Simulation summary

Calculations on the (001) surface of BaIr2Si2 in I4/mmm (alternative termination) with DFT-r2SCAN yield an E_surf of 1.02 J m⁻².

Calculations on Hf3Si3SbAs2 in C2/m with DFT-r2SCAN yield a formation energy from the elements of -0.65 eV atom⁻¹.

With DFT-HSE06, we obtain for alamosite (PbSiO3) a calculated bandgap energy of 4.19 eV.

Calculations on NiPd3Ge4 in P21/m with DFT-r2SCAN yield a shear modulus of 55 GPa and a modulus of elasticity of 147 GPa.

With r2SCAN+rVV10, we obtain for BaSr2GeI2 in C2/m a K0 of 22 GPa.

Calculations on Y7AmB16 in P6/mmm with DFT-r2SCAN yield a K0 of 163 GPa.

Calculations on MgZr2O5 in Cmcm with DFT-r2SCAN yield an optical dielectric constant calculated with r2SCAN of 3.73.

With DFT-r2SCAN, we obtain for the (021) surface of Cu2ThTi2O7 in C2/m (remark: perhaps lowered by a distortion) an E_surf of 1.07 J m⁻².

Calculations on WO2 in Pbcn with r2SCAN+U yield a K0 of 243 GPa.

With DFT-r2SCAN, we obtain for Sb2O(SO4)(TeO3) in P-1 a net magnetic moment μ of 0.00 Bohr magnetons per atom.

With DFT-r2SCAN, we obtain for Pb2Al6SnSi6O24 in P3 a cell volume per atom of 15.1 Å3/atom.

Calculations on the (101) surface of Cu2Ga2Te3Se in C2 (slab: large) with the study of adsorption in HSE06 (starting from r2SCAN+rVV10's structures) yield an energy of adsorption of CO from the Heyd–Scuseria–Ernzerhof (HSE06) functional of -0.53 eV.

With r2SCAN+rVV10, we obtain for La3InSe6 in Cmc21 a cell volume per atom of 30.0 Å3/atom.

With HSE06 with spin-orbit coupling, we obtain for Ba5Ge2N6 in C2/m a calculated bandgap energy of 2.16 eV.

With DFT-r2SCAN, we obtain for Y19Hf2N23 in P4/mmm a ρ of 6.12 g/cm3, an energy above the convex hull of competing phases of 53 meV/atom, a cohesive energy (E_coh) of 6.41 eV atom⁻¹ and a DOS at the Fermi level of 0.13 per eV per atom.

Calculations on La2Pd6Be in Fm-3m with DFT-r2SCAN yield a ρ of 9.65 g/cm3, a cohesive energy (E_coh) of 4.85 eV atom⁻¹ and a DOS at the Fermi level of 0.54 per eV per atom.

Calculations on MgSb2O6 in P42/mnm with r2SCAN+rVV10 yield a formation energy from the elements of -2.02 eV atom⁻¹. In the lab, it shows a formation enthalpy of -1743 kJ/mol (bystromite (tetragonal), powder, 298.15 K, high-temperature oxide melt solution calorimetry).

Calculations on Ti4Ta3GaAlC6 in P2/m with DFT-r2SCAN yield a ρ of 8.41 g/cm3, an energy above the convex hull of competing phases of 42 meV/atom, a cohesive energy (E_coh) of 7.10 eV atom⁻¹ and a DOS at the Fermi level of 0.34 per eV per atom.

With r2SCAN+rVV10, we obtain for LaPa3C4 in P4/mmm a cell volume per atom of 17.1 Å3/atom.

With r2SCAN+rVV10, we obtain for InTaO2 in P63/mmc a cell volume per atom of 13.5 Å3/atom.

With DFT (LDA), we obtain for the (110) surface of SmPt2Ge in Pnma an E_surf of 1.43 J m⁻².

With DFT-PBEsol, we obtain for Cu3Ta2O8 in P-1 a calculated direct gap Eg^dir of 0.26 eV.

Calculations on the (113) surface of TiZnGa2 in P42/mmc with DFT-r2SCAN yield an E_surf of 1.37 J m⁻².

With DFT-r2SCAN, we obtain for Ba2Hf6N9 in P-31m a cell volume per atom of 14.7 Å3/atom.